Q: What does GFN1-xTB (tight binding) give for orthorhombic Al₆As₅Sb (C222) (at p = 1 GPa)?
A: The mean atomic volume is 22.0 Å3/atom.

Task: estimate the r2SCAN result for tetragonal Cu₂MgSiTe₄ (I-42m).
Answer: mean atomic volume 27.8 Å3/atom

Q: What does r2SCAN give for rhombohedral HfSrO₃ (R-3) (+1% equibiaxial strain in (0001))?
A: The mean atomic volume is 15.0 Å3/atom.

Task: estimate the HSE06 result for tetragonal CuAgCaSi₂ (I-4m2) (at p = 6 GPa).
Answer: mean atomic volume 16.8 Å3/atom

Q: What does r2SCAN give for Au2InPd2Sb (P-4m2)?
A: The mean atomic volume is 20.7 Å3/atom.

Task: estimate the rigid-ion Morse (force field) result for orthorhombic ordered Ge₀.₅Si₀.₅O₂ (Cmmm) (at p = 4 GPa).
Answer: mean atomic volume 8.8 Å3/atom

Q: What does PET-MAD-S 1.6 (machine-learned potential) give for orthorhombic MoTa₅ (Cmmm)?
A: The mean atomic volume is 17.7 Å3/atom.

In experiments on IrV (P4/mmm), the volume is 13.79 Å³/atom (diffraction).
Q: What does PET-OMAD-S (machine-learned potential) give for monoclinic IrV (P2₁/m) (remark: doubtful)?
A: The mean atomic volume is 13.4 Å3/atom.

Q: What does r2SCAN give for Tl2Ag2SeTe (P-6m2)?
A: The mean atomic volume is 28.4 Å3/atom.

Q: What does MS-B86bl give for orthorhombic Al₄InNAs₄ (Imm2)?
A: The mean atomic volume is 20.9 Å3/atom.

Q: What does BEEF-vdW give for rhombohedral AlPtSr₂ (R3m) (-2% [11-20] uniaxial strain)?
A: The mean atomic volume is 34.4 Å3/atom.

Task: estimate the r2SCAN result for rhombohedral ordered Mg₀.₈Zn₀.₂Te (R3m).
Answer: mean atomic volume 32.7 Å3/atom